| Compound | Space group | System | Functional | Average volume per atom [Å³/atom] | experiment |
|---|---|---|---|---|---|
| LaYO3 | R-3, no. 148 | - | DFT (LDA) | 15.3 | - |
| hexagonal delafossite ScCuO2 | - | - | MS0 | 13.0 | volume 12.77 Å³/atom (100 K, diffraction) |
| pyrite-type SiO2 | - | - | SCAN | 7.3 | SiO2 (P3121): volume 12.62 Å³/atom (diffraction) |
| SrCu2Sn2 | C2/m | - | r2SCAN+D3(BJ) | 21.8 | - |
| SrCdAsI | R-3m, no. 166 | +1% biaxial strain parallel to (0001) | HSE06+D3(BJ) | 31.1 | - |
| CaAuAs | P63mc, no. 186 | - | DFT (PBEsol) | 21.7 | - |
| Sc3Co2Ni | P4/mmm | - | r2SCAN+rVV10 | 15.4 | - |
| Na2CdSnTe4 | I-4, no. 82 | - | DFT (PBEsol) | 37.3 | - |
| ZnTeO4 | P2/c, no. 13 | +1.2% biaxial strain parallel to (010) | MACE-MPA-0 (machine-learned potential) | 11.9 | - |
| Hg4ZnS4Te | Imm2, no. 44 | - | DFT (r2SCAN) | 26.3 | - |
| SeO2 | Fdd2 | - | DFT (r2SCAN) | 14.0 | SeO2 (P42/mbc): volume 14.75 Å³/atom (286 K, diffraction) |
| CuAu-ordered CuAlS2 | - | - | SCAN+rVV10 | 18.0 | CuAlS2 (I-42d): volume 18.57 Å³/atom (diffraction) |
| BeLi2Cl4 | I-42m | - | HSEsol | 21.3 | - |
| Sc3As2S | P-3m1 | +2.4% biaxial strain in the (0001) plane | PET-OMAD-S (machine-learned potential) | 19.4 | - |
| K2PbHgCl6 | R3, no. 146 | - | PET-MAD-S 1.6 (machine-learned potential) | 30.9 | - |
| Ga2GeS | I-42d, no. 122 | - | DFT (r2SCAN) | 22.1 | - |
| In3PAsSb | P3m1, no. 156 | - | DFT (LDA) | 28.3 | - |
| PbAg2Se2 | P-3m1, no. 164 | - | PET-MAD-S 1.6 (machine-learned potential) | 24.8 | - |
| K4HgSb2 | R-3m | - | DFT (PBEsol) | 43.4 | - |
| bcc Ta | - | +2% [001] uniaxial strain | DFT (r2SCAN) | 18.1 | unstrained Ta (Im-3m): volume 18.01 Å³/atom (diffraction) |
| CaIn2SnO6 | R3, no. 146 | under an applied pressure of 3 GPa | DFT (r2SCAN) | 12.8 | - |
| ordered Cd0.4Zn0.6Se | R3m, no. 160 | - | DFT (PBEsol) | 24.6 | - |
| In7P5As2 | R3m, no. 160 | - | DFT (PBEsol) | 26.2 | - |
| HfZrS3Te | Cm, no. 8 | +1.5% biaxial strain parallel to (100) | HSE06+D3(BJ) | 24.1 | - |